First-principles data

HSE06 hybrid DFT run on HfAuAl (space group F-43m) finished: calculated smallest valence-to-conduction band gap at the same k-point = 1.171 eV
DFT-LDA run on Rb2InGaH4 (space group Amm2) finished: calculated smallest valence-to-conduction band gap at the same k-point = 1.081 eV
HSE06 hybrid DFT run on silver ferrite (space group I-42d) finished: calculated smallest valence-to-conduction band gap at the same k-point = 2.370 eV, maximum local spin moment = 3.897 μ_B [measured: AgFeO2 (3-layer polytype, R-3m): optical gap 1.82 eV (powder, diffuse reflectance)]
HSE06 hybrid DFT run on BaC2 (space group C2/c) finished: calculated smallest valence-to-conduction band gap at the same k-point = 3.377 eV